Calculated properties

SevenNet-l3i5 (machine-learned potential) gives Mg2GeCuO4 [R3m] (remark: without LO-TO splitting) a highest phonon wavenumber at q = 0 (without LO–TO splitting) of 533 cm⁻¹.
LDA predicts that ZrSiC2 [P3m1] (remark: without LO-TO splitting) has a highest phonon wavenumber at q = 0 (without LO–TO splitting) of 861 cm⁻¹.
PET-MAD-S 1.6 (machine-learned potential) gives CdAgMg2 [Fm-3m] (at 4 GPa) (remark: without LO-TO splitting) a highest phonon wavenumber at q = 0 (without LO–TO splitting) of 251 cm⁻¹.
PET-OMat-S (machine-learned potential) predicts that NbRu3Al2 [P-3m1] (remark: without LO-TO splitting) has a highest phonon wavenumber at q = 0 (without LO–TO splitting) of 307 cm⁻¹.
vdW-DF2 gives Au5Sb [R32] (remark: without LO-TO splitting) a highest phonon wavenumber at q = 0 (without LO–TO splitting) of 120 cm⁻¹.
LDA predicts that Cd4KP3 [R-3m] (remark: without LO-TO splitting) has a highest phonon wavenumber at q = 0 (without LO–TO splitting) of 286 cm⁻¹.
Experimentally, unstrained MgO (rocksalt, Fm-3m) has a highest zone-centre phonon of 396 cm⁻¹ (single crystal, 300 K, infrared spectroscopic ellipsometry). vdW-DF predicts that wurtzite magnesia [P6_3mc] (+1.5% biaxial strain in the (11-20) plane) (remark: without LO-TO splitting) has a highest phonon wavenumber at q = 0 (without LO–TO splitting) of 515 cm⁻¹.
MACE-MPA-0 (machine-learned potential) gives SrPbRu2O6 [I-42m] (remark: without LO-TO splitting) a highest phonon wavenumber at q = 0 (without LO–TO splitting) of 557 cm⁻¹.
PET-MAD-S 1.6 (machine-learned potential) predicts that Zr2Si3C5 [R3m] (remark: without LO-TO splitting) has a highest phonon wavenumber at q = 0 (without LO–TO splitting) of 841 cm⁻¹.
As measured, unstrained KHF2 (I4/mcm) has a highest zone-centre phonon of 1450 cm⁻¹ (infrared absorption between 90 and 293 K). LDA gives potassium hydrogen fluoride (KHF2) [I4/mcm] (+1.5% uniaxial strain along [100], other dimensions held) (remark: without LO-TO splitting) a highest phonon wavenumber at q = 0 (without LO–TO splitting) of 1742 cm⁻¹.
LDA gives a two-dimensional crystal of titania (TiO2) (remark: without LO-TO splitting) a highest phonon wavenumber at q = 0 (without LO–TO splitting) of 646 cm⁻¹.
GGA-PBE gives NbLiTeO6 [R3] (remark: without LO-TO splitting) a highest phonon wavenumber at q = 0 (without LO–TO splitting) of 845 cm⁻¹.
PET-OMAD-S (machine-learned potential) predicts that TiSiC2 [P63mc] (-2% biaxial strain in the (0001) plane) (remark: without LO-TO splitting) has a highest phonon wavenumber at q = 0 (without LO–TO splitting) of 811 cm⁻¹.
Experiment gives unstrained MoTe2 (P63/mmc) a highest zone-centre phonon of 290 cm⁻¹ (micro-Raman). LDA gives 2H-molybdenum(IV) telluride [P6_3/mmc] (-1% biaxial strain in the (0001) plane) (remark: without LO-TO splitting) a highest phonon wavenumber at q = 0 (without LO–TO splitting) of 294 cm⁻¹.
Experiment gives unstrained Si (Fd-3m) a highest zone-centre phonon of 523 cm⁻¹ (298 K, Raman scattering). GGA-PBE predicts that BC8 elemental silicon (+2% biaxial strain in the (001) plane, other dimensions held) (remark: without LO-TO splitting) has a highest phonon wavenumber at q = 0 (without LO–TO splitting) of 423 cm⁻¹.
Experiment gives unstrained C (diamond, Fd-3m) a highest zone-centre phonon of 1332 cm⁻¹ (single crystal, Raman). LCBOP (force field) gives lonsdaleite (C) [P63/mmc] (+2% biaxial strain in the (0001) plane) (remark: without LO-TO splitting) a highest phonon wavenumber at q = 0 (without LO–TO splitting) of 1280 cm⁻¹.
LDA predicts that tetragonal germanium(IV) sulfide [I-42d] (remark: without LO-TO splitting) has a highest phonon wavenumber at q = 0 (without LO–TO splitting) of 400 cm⁻¹.
PET-OMat-S (machine-learned potential) predicts that CeFeCoGe2 [I-4m2] (remark: without LO-TO splitting) has a highest phonon wavenumber at q = 0 (without LO–TO splitting) of 301 cm⁻¹.
GGA-PBEsol predicts that BeTeO4 [I-4] (+1.8% shear strain between [100] and [001]) (remark: without LO-TO splitting) has a highest phonon wavenumber at q = 0 (without LO–TO splitting) of 810 cm⁻¹.
GGA-PBEsol predicts that NiCoTe2 [P-3m1] (-2% uniaxial strain along [0001]) (remark: without LO-TO splitting) has a highest phonon wavenumber at q = 0 (without LO–TO splitting) of 238 cm⁻¹.
GGA-PBE predicts that TaGe [F-43m] (remark: without LO-TO splitting) has a highest phonon wavenumber at q = 0 (without LO–TO splitting) of 234 cm⁻¹.
GGA-PBEsol predicts that cadmium metagermanate (CdGeO3) [R-3c] (+2% biaxial strain in the (0001) plane, other dimensions held) (remark: without LO-TO splitting) has a highest phonon wavenumber at q = 0 (without LO–TO splitting) of 664 cm⁻¹.
GGA-PBEsol predicts that In3TiO6 [R3] (remark: without LO-TO splitting) has a highest phonon wavenumber at q = 0 (without LO–TO splitting) of 531 cm⁻¹.
PET-MAD-S 1.6 (machine-learned potential) gives AlGa2Sb3 [P3m1] (+1% biaxial strain in the (10-10) plane) (remark: without LO-TO splitting) a highest phonon wavenumber at q = 0 (without LO–TO splitting) of 323 cm⁻¹.